DFT results

At the GFN1-xTB (tight binding) level, ε-dititanium nitride (+3.6% biaxial strain in the (001) plane, other dimensions held) shows an E(ε) − E(0) of 38.23 meV per atom and a half-trace of the in-plane stress tensor (compression negative) of 12.00 GPa.

At the GGA-PBEsol level, cubic AgCd (space group Pm-3m, cubic) (-2.4% uniaxial strain along [111]) (remark: doubtful) shows an E(ε) − E(0) of 4.613 meV per atom.

At the r²SCAN level, trigonal IrRhPt2 (space group P3m1, trigonal) shows a formation energy of 0.04 eV/atom.

According to GGA-PBE, rock-salt lanthanum monoselenide has an average volume per atom of 28.8 Å³/atom. Experiment gives it a volume of 27.65 Å³/atom (diffraction).